First-principles data

| crystal | symmetry | system | theory | remark | result | observed |
|---|---|---|---|---|---|---|
| monoclinic AuInGeSe2S2 | No. 5 | -1.6% strain applied along the [100] axis | DFT-HSE06 | - | cell length a 7.771 Å; cell length b 11.00 Å; lattice constant c 5.557 Å; theoretical density 5.853 g cm⁻³; mean nearest-neighbour (NN) spacing 2.347 Å; minimum first-shell coordination distance d_min of Ge 2.233 Å | - |
| ZrAgZn | P-62m | - | DFT-r2SCAN | - | cell length a 6.674 Å; lattice constant c 4.259 Å; theoretical density 8.021 g cm⁻³; mean nearest-neighbour (NN) spacing 2.690 Å; minimum first-shell coordination distance d_min of Ag 2.611 Å; longest Ag–X distance (X = first-shell neighbor) 2.915 Å | - |
| triclinic C28H15N5 | No. 2 | - | rVV10 | doubtful | cell length a 6.700 Å | - |
| tetragonal InGa2 | No. 139 | - | DFT-r2SCAN | - | cell length a 3.382 Å | - |
| tetragonal UNi2P2 | No. 139 | +2.25% strain applied along the [110] axis | DFT-PBEsol | - | cell length a 3.752 Å; lattice constant c 9.703 Å; theoretical density 10.15 g cm⁻³; mean nearest-neighbour (NN) spacing 2.379 Å; minimum first-shell coordination distance d_min of P 2.255 Å; longest P–X distance (X = first-shell neighbor) 2.347 Å | - |
| monoclinic C18H10Cl2N2O4 | No. 14 | - | r2SCAN+D3(BJ) | - | cell length a 12.03 Å; lattice constant c 17.46 Å; theoretical density 1.800 g cm⁻³; mean nearest-neighbour (NN) spacing 1.201 Å; conventional unit cell angle β 114.3 degrees | - |
| MgRuCo2C | P4/mmm | - | DFT-PBEsol | - | cell length a 3.775 Å; lattice constant c 3.973 Å; theoretical density 7.486 g cm⁻³; mean nearest-neighbour (NN) spacing 2.064 Å; minimum first-shell coordination distance d_min of Ru 1.987 Å; longest Ru–X distance (X = first-shell neighbor) 1.987 Å | - |
| monoclinic Cu9Zn2 | No. 12 | - | DFT-r2SCAN | - | cell length a 13.01 Å; cell length b 3.613 Å; lattice constant c 5.715 Å; theoretical density 9.002 g cm⁻³; mean nearest-neighbour (NN) spacing 2.534 Å; conventional unit cell angle β 105.2 degrees | - |
| trigonal Zr2Pt2Se5Te3 | No. 156 | biaxial ε_∥ = -2.4%, (0001) plane | r2SCAN+D3(BJ) | - | cell length a 3.764 Å; lattice constant c 23.84 Å; theoretical density 7.664 g cm⁻³; mean nearest-neighbour (NN) spacing 2.641 Å; minimum first-shell coordination distance d_min of Pt 2.540 Å; longest Pt–X distance (X = first-shell neighbor) 2.629 Å | - |
| monoclinic PbHgTe2 | No. 12 | biaxial ε_∥ = -0.8%, (010) plane | DFT-r2SCAN | - | cell length a 7.601 Å; cell length b 13.74 Å; lattice constant c 7.611 Å; theoretical density 8.737 g cm⁻³; mean nearest-neighbour (NN) spacing 3.020 Å; minimum first-shell coordination distance d_min of Te 2.962 Å | - |
| monoclinic Ag2CdSiS2Se2 | No. 5 | -0.8% strain applied along the [010] axis | DFT-HSE06 | - | cell length a 13.15 Å; cell length b 5.645 Å; lattice constant c 5.715 Å; theoretical density 4.995 g cm⁻³; mean nearest-neighbour (NN) spacing 2.333 Å; minimum first-shell coordination distance d_min of Cd 2.590 Å | - |
| simple cubic elemental antimony | - | - | DFT-r2SCAN | - | cell length a 3.094 Å; theoretical density 6.826 g cm⁻³; mean nearest-neighbour (NN) spacing 3.094 Å | a = 3.16 Å (diffraction); Sb (α (rhombohedral), R-3m): density = 6.697 g/cm³ (299 K) |